Calculated properties

Q: What does PET-OMAD-S (machine-learned potential) give for zirconium tungsten niobium carbide (Zr2WNb2C5) (space group R-3m)?
A: The K0 is 266 GPa.

Task: estimate the MACE-MPA-0 (machine-learned potential) result for the V-Cr-Mn compound VCr2Mn3 (space group P4/mmm).
Answer: isotropic shear modulus μ (Hill approximation) 84.51 GPa, isotropic Young's modulus in the Voigt–Reuss–Hill (VRH) scheme 213.0 GPa, C11 267.9 GPa, C12 95.36 GPa, C13 85.07 GPa and C33 266.8 GPa

Task: estimate the HSE06+D3(BJ) result for C3H6N8 (space group P-1) (+1% biaxial strain in the (001) plane).
Answer: calculated energy gap 5.31 eV

Q: What does r2SCAN give for strontium vanadium niobium oxide (Sr2VNbO6) (space group C2/m) (spins antiparallel between neighbouring (010) planes)?
A: The mean density of states in a window of roughly ±0.4 eV centred on EF is 0.270 states/eV per atom.

Task: estimate the PBEsol result for Li2SrGeSe4 (space group I-42m).
Answer: strong optical absorption onset E_onset at 10 μm⁻¹ 2.719 eV, power reflection coefficient at 589 nm 25.00 %, RI at 589 nm 3.000, extinction coefficient at 589 nm 0.024, RI at 193 nm 1.987 and extinction coefficient at 193 nm 2.075

As measured, BiSeI (Pnma) has a smallest direct gap of 1.39 eV (film, room-temperature photoluminescence peak).
Task: estimate the HSE06+D3 result for BiSeI (space group P21/m).
Answer: calculated smallest valence-to-conduction band gap at the same k-point 2.192 eV

Task: estimate the PET-MAD-S 1.6+D3(BJ) (machine-learned potential) result for C2N2Te4 (space group P2_1/c).
Answer: average volume per atom 29.1 Å³ per atom

In the lab, unstrained C4H5BrClN3 (P-1) shows a volume of 11.97 Å³/atom (158 K, diffraction).
Task: estimate the PET-OMAD-S+D3(BJ) (machine-learned potential) result for C4H5BrClN3 (space group P-1) (+1.5% biaxial strain parallel to (001)) (remark: doubtful: the cell isn't fully relaxed).
Answer: average volume per atom 11.4 Å³ per atom

Task: estimate the HSE06 result for the Nb-Pb compound Nb5Pb (space group Cmmm).
Answer: mean density of states in a window of roughly ±0.2 eV centred on EF 0.624 states/eV per atom, isotropic shear modulus μ (Hill approximation) 59.57 GPa, isotropic Young's modulus in the Voigt–Reuss–Hill (VRH) scheme 160.1 GPa, Poisson's ratio νH in the Hill approximation 0.344, aggregate compressional wave velocity VP 5.012 km s⁻¹ and polycrystalline transverse sound velocity 2.444 km s⁻¹

Q: What does HSE06 give for Na3ClBr2 (space group P-3m1)?
A: The formation enthalpy is -1.81 eV per atom.

Q: What does PET-OMat-S (machine-learned potential) give for NiCu (space group P3m1) (at 8 GPa)?
A: The average volume per atom is 10.8 Å³ per atom.

Task: estimate the r²SCAN+D3(BJ) result for C6H4BCl3N2Se (space group C2/m) (under an applied pressure of 1.5 GPa) (remark: doubtful).
Answer: hole conductivity effective mass (directional harmonic mean) 2.015 m0

Q: What does optPBE-vdW give for Zr2TaMn3 (space group P4/mmm) (-0.8% uniaxial strain along [001])?
A: The mean density of states in a window of roughly ±0.2 eV centred on EF is 1.055 states/eV per atom, the max. atomic spin moment ms is 0.000 Bohr magnetons, the elastic strain energy is 0.798 meV per atom and the tension-positive uniaxial stress is -2.143 GPa.

Q: What does PBEsol give for Ag2CdSiS3Te (space group Pc)?
A: The average volume per atom is 23.9 Å³ per atom.

Q: What does HSEsol give for CdSb2 (space group Pa-3) (remark: doubtful: it includes the strain energy of another functional's geometry)?
A: The total energy with respect to the I4122 structure is 219.2 meV per atom.

Task: estimate the PET-OMat-S (machine-learned potential) result for iron cobalt boride (FeCo2B4) (space group Immm).
Answer: average volume per atom 7.6 Å³ per atom

Q: What does PBEsol give for ordered Mg0.5Zn0.5O (space group Cm) (+0.8% biaxial strain parallel to (001))?
A: The elastic strain energy is 0.709 meV per atom and the mean in-plane stress σ∥ (positive = tensile) is 1.387 GPa.

Q: What does PBEsol give for the Fe-Co-Mn compound Fe2CoMn3 (space group P2/m) (under an applied pressure of 12 GPa)?
A: The mean density of states in a window of roughly ±0.4 eV centred on EF is 1.238 states/eV per atom and the max. atomic spin moment ms is 0.979 Bohr magnetons.

Task: estimate the Stillinger-Weber (force field) result for ordered Cd0.25Zn0.75Te (space group I-42m).
Answer: average volume per atom 29.7 Å³ per atom

Task: estimate the CHGNet 0.3.0 (machine-learned potential) result for NaLiMgZrSe4 (space group P2/m) (-0.5% uniaxial strain along [100]).
Answer: elastic strain energy 0.057 meV per atom and tension-positive uniaxial stress -0.161 GPa

Q: What does r2SCAN give for ordered Hf0.5Zr0.5N (space group C2/m) (-1% biaxial strain parallel to (001))?
A: The largest N–ligand distance in the first coordination shell is 2.330 Å and the lattice strain perpendicular to the (001) planes is 0.786 %.

Q: What does HISS give for the Fe-Au-Cu compound FeAu4Cu3 (space group Pmmm) (remark: doubtful: it relaxed to a cell whose proportions differ from the given one's by over 8%)?
A: The average volume per atom is 15.1 Å³ per atom.

Q: What does LAK give for the Ti-Mo-Co-Al compound Ti3MoCo3Al (space group P-6m2)?
A: The calculated energy gap is 0.00 eV.

Task: estimate the PBEsol result for niobium boride (Nb5B6) (space group Cmmm) (-2.4% (100) biaxial strain, out-of-plane dimension fixed).
Answer: calculated energy gap 0.00 eV

Task: estimate the r2SCAN result for ZrTi3Co2Ge2 (space group Pm).
Answer: mean density of states in a window of roughly ±0.2 eV centred on EF 0.743 states/eV per atom

Q: What does LDA give for VRh8 (space group I4/mmm) (remark: doubtful: it includes the strain energy of another functional's geometry)?
A: The formation enthalpy is -0.16 eV per atom.

Q: What does PBEsol give for PbMgSeTe (space group Pmn2_1)?
A: The polycrystalline transverse sound velocity is 1.752 km s⁻¹ and the elastic-constant Debye temperature TD is 188.2 K.

When unstrained TaSe2 (2H, P63/mmc) is measured, the band gap is 0 eV (a metal, no gap).
Q: What does TM give for 4H(b)-tantalum(IV) selenide (+1.2% biaxial strain parallel to (10-10))?
A: The calculated energy gap is 0.00 eV.

Q: What does r2SCAN give for thallium gallium fluoride (TlGaF6) (space group R-3) (+1.5% biaxial strain parallel to (0001))?
A: The calculated smallest valence-to-conduction band gap at the same k-point is 3.655 eV.

Q: What does HSE06 give for La2CoN3 (space group Immm)?
A: The mean density of states in a window of roughly ±0.2 eV centred on EF is 0.121 states/eV per atom, the spin polarization around the Fermi energy is -96.67 % and the max. atomic spin moment ms is 1.529 Bohr magnetons.

Experiment gives BaO (NaCl type, Fm-3m) at ambient pressure a smallest direct gap of 3.98 eV (single crystal, 2 K, direct gap at X point).
Q: What does HSE06 give for NiAs-type baria (under an applied pressure of 16 GPa)?
A: The calculated smallest valence-to-conduction band gap at the same k-point is 3.704 eV.

Q: What does r²SCAN-L give for the Pt-Ti-Al compound PtTi4Al5 (space group P4/m) (+1.2% [001] uniaxial strain)?
A: The mean density of states in a window of roughly ±0.2 eV centred on EF is 0.585 states/eV per atom, the elastic strain energy is 0.403 meV per atom and the tension-positive uniaxial stress is 0.740 GPa.